crystal & symmetry & system & theory & remark & result & experiment \\
\hline
TiV$_2$B$_2$N & Pmmn, no. 59 & - & DFT-r2SCAN & - & rigidity modulus 228 GPa; Young's modulus (Y) 540 GPa & - \\
Lu5Zr3Co16 & P3m1 & - & DFT-r2SCAN & - & formation energy from the elements -0.20 eV atom⁻¹ & - \\
SmN & P63mc & - & DFT-HSE06 & 4f levels left out & calculated direct gap E$_g$^dir 2.08 eV; calculated E$_g$ (with SOC) 1.80 eV & SmN (Fm-3m): smallest direct gap = 1.27 eV (film, 295 K, reflection and transmission), optical gap = 1.3 eV (give or take 0.1, at an unstated temperature, by optical reflection and transmission, on a polycrystalline film) \\
scandium iridium boride ScIr$_3$B & Pm-3m, no. 221 & (110) face & r2SCAN+rVV10 & - & electron work function 4.72 eV & - \\
Ca$_2$TiSnSi$_2$O$_{10}$ & P-1, no. 2 & - & DFT-HSE06 & - & magnetization M 0.00 Bohr magnetons per atom & - \\
Li$_2$Al$_4$NbVN$_8$ & P2$_1$, no. 4 & (10-2) face & DFT-r2SCAN & may be polar & γ$_{surf}$ 1.90 J/m^2 & - \\
titanium vanadium oxide TiV$_2$O$_7$ & P1, no. 1 & - & r2SCAN+U & - & ε(0) 39.0 & - \\
vanadium chromium boride VCr$_3$B$_8$ & Pm, no. 6 & (10-1) face, no spin & DFT-PBEsol & - & γ$_{surf}$ 2.90 J/m^2 & - \\
ordered In$_{0.5}$Al$_{0.5}$N & Pna2$_1$, no. 33 & - & DFT-HSE06 & - & calculated E$_g$ 2.78 eV & In0.5Al0.5N (alloy, wurtzite, P63mc): optical gap = 2.56 eV (film, sputtered on sapphire, degenerate n-type 10^20-10^21 cm-3, Burstein-Moss shifted) \\
CaNiPb3 & Pm-3m & - & DFT-r2SCAN & - & bulk modulus B 51 GPa & - \\
manganese nitride Mn$_3$N & P6$_3$22, no. 182 & - & DFT-r2SCAN & - & rigidity modulus 77 GPa; Young's modulus (Y) 181 GPa & - \\
mercury beryllium telluride HgBe$_4$Te$_5$ & R3m, no. 160 & temperature: 300 & Boltzmann equation in PET-MAD, on a structure that the potential relaxed and DFT didn't & - & mean LTC at 300 K (phonon Boltzmann equation, machine-learned force field) 5.53 W/m·K; lattice thermal conductivity along the most conductive direction at 300 K from the Boltzmann transport equation with a machine-learned potential 7.53 W/m·K; lattice contribution to the thermal conductivity at 300 K, minimized over direction (Boltzmann equation, ML interatomic potential) 1.52 W/m·K; lattice thermal conductivity anisotropy ratio κ$_{max}$/κ$_{min}$ at 300 K (BTE, machine-learned potential) 4.95; isotropic average of κ$_l$ at 300 K in the absence of isotopic disorder (MLFF-based Boltzmann transport calculation) 5.96 W/m·K; MLIP-BTE average phonon linewidth normalized by frequency at 300 K 1.75 % & - \\
NdBiOS$_2$ & P4/nmm, no. 129 & - & HSE06+D3 & - & mean atomic volume 21.4 Å³ per atom & - \\
titanium vanadium oxide TiVO$_4$ & Cmmm, no. 65 & (100) face & DFT-PBEsol & - & γ$_{surf}$ 0.41 J/m^2 & - \\
Zr$_3$TaO$_3$NS$_4$ & P2$_1$, no. 4 & - & MPB, on r2SCAN with the gap of HSE06 & - & smallest centre-to-centre separation of a waveguide pair at λ = 532 nm 481 nm & - \\
cesium thallium bromide CsTlBr$_3$ & Fm-3m, no. 225 & - & DFT-HSE06 & - & calculated direct gap E$_g$^dir 1.42 eV & - \\
Zn2AsI & Pna21 & (110) surface & DFT-r2SCAN & - & ionisation energy 5.61 eV & - \\
MnCoSi & P63/mmc & no spin & DFT-r2SCAN & - & formation energy from the elements -0.01 eV atom⁻¹ & - \\
HgZn2Sb3 & P21/c & temperature: 600, bands: hse06, carriers: holes, doping: 19 & AMSET without the carriers' screening of phonons (r2SCAN's bands fitted to HSE06's, with spin-orbit coupling) & - & POP share of the total hole scattering rate at 600 K (pure crystal) 92 %; 1/τ$_{POP}$ (holes, pure crystal, 600 K) 30.9 per ps; p-type conductivity at p = 10¹⁹ cm⁻³ and 600 K (AMSET) 212 S/cm; p-type Seebeck coefficient S (10¹⁹ cm⁻³, 600 K, AMSET) 310 μV/K & - \\
barium indium selenide BaIn$_4$Se$_7$ & Pc, no. 7 & - & HSEsol & - & magnetization M 0.00 Bohr magnetons per atom & - \\
hafnium niobium carbide HfNb$_2$C$_3$ & P-3m1, no. 164 & spin-orbit: if heavy & Ziman's formula (on r2SCAN's electron-phonon coupling, with PBEsol's spin-orbit correction) & - & temperature coefficient of the phonon-limited resistivity at 300 K 0.423 % per K & - \\
Mo-Re-Os compound MoRe$_2$Os & Pmm2, no. 25 & - & DFT-r2SCAN & - & mean atomic volume 14.8 Å³ per atom & - \\
La-Y-Cd compound La$_6$YCd & R32, no. 155 & - & DFT-r2SCAN & - & phonon-limited resistivity at 300 K along the most conductive direction (r2SCAN) 287.51 micro-ohm cm; resistivity anisotropy ρ$_{max}$/ρ$_{min}$ (r2SCAN) 1.04; phonon-limited resistivity at 77 K from the Ziman formula (r2SCAN) 69.16 micro-ohm cm; r2SCAN phonon-limited TCR at 300 K 0.338 % per K; Drude mean free time of electrons at 300 K from the r2SCAN functional 2.8 fs; ħω_p (r²SCAN) 2.46 eV & - \\
NaCl-type lanthanum monotelluride & - & - & DFT-r2SCAN & - & calculated E$_g$ 0.00 eV & band gap = 0 eV (NaCl type, a metal, no gap) \\
KNa$_2$PO$_4$ & P2$_1$/c, no. 14 & - & DFT-HSE06 & - & calculated E$_g$ 6.13 eV & - \\
YBi7Ti6O24 & P1 & - & DFT-r2SCAN & - & density ρ 7.58 g/cc; signed distance to the hull of all other phases (positive above) 1 meV/atom; cohesive energy 5.53 eV atom⁻¹ & - \\
ScTi4ZnB4N & Pmmm & - & isotropic Eliashberg theory in r2SCAN & - & T$_c$ (iso. Eliashberg, r2SCAN) 0.0 K & - \\
AgBiS2 & R-3m & - & DFT-r2SCAN & - & bulk modulus B 68 GPa & - \\
tin arsenide Sn$_2$As$_5$ & C2/m, no. 12 & temperature: 300 & DFT-r2SCAN & - & phonon thermal conductivity κ$_{ph}$ in the direction where it is highest, from the Boltzmann equation with r2SCAN at 300 K 17.13 W/m·K; lattice contribution to the thermal conductivity at 300 K (directional average, single isotope per element, r2SCAN + BTE) 7.79 W/m·K; r2SCAN BTE 4ph share of heat-carrying phonon scattering at T = 300 K 9.6 %; r2SCAN BTE mean free path Λ$_{50}$ at 50% thermal conductivity accumulation at 300 K 48.2 nm; lattice contribution to the thermal conductivity along a at 300 K (Boltzmann transport, r2SCAN functional) 3.54 W/m·K; κ$_{ph}$(300 K) parallel to b from the Peierls–Boltzmann equation at the r²SCAN level 17.13 W/m·K & - \\
Au4Cd3Zn & P-3m1 & - & DFT-r2SCAN & - & formation energy from the elements -0.20 eV atom⁻¹ & - \\
scandium aluminate (ScAlO$_3$) & R3m, no. 160 & temperature: 300 & DFT-HSE06 & - & κ$_L$ along the highest-κ$_L$ direction (BTE, HSE06, 300 K) 23.39 W/m·K; direction-averaged LTC in the isotopically pure limit at 300 K (phonon BTE at the HSE06 level) 21.97 W/m·K; fractional four-phonon scattering rate Γ$_4$/Γ$_{tot}$ of heat-carrying phonons at 300 K from the HSE06 Boltzmann transport equation (BTE) 4.0 %; phonon mean free path at 50% cumulative lattice thermal conductivity at 300 K (BTE, HSE06) 55.9 nm; a-axis lattice thermal conductivity at 300 K (BTE, HSE06) 23.39 W/m·K; lattice contribution to the thermal conductivity along b at 300 K (Boltzmann transport, HSE06 hybrid functional) 23.39 W/m·K & - \\
Pd2Be3Si & R-3m & - & DFT-r2SCAN & - & formation energy from the elements -0.37 eV atom⁻¹ & - \\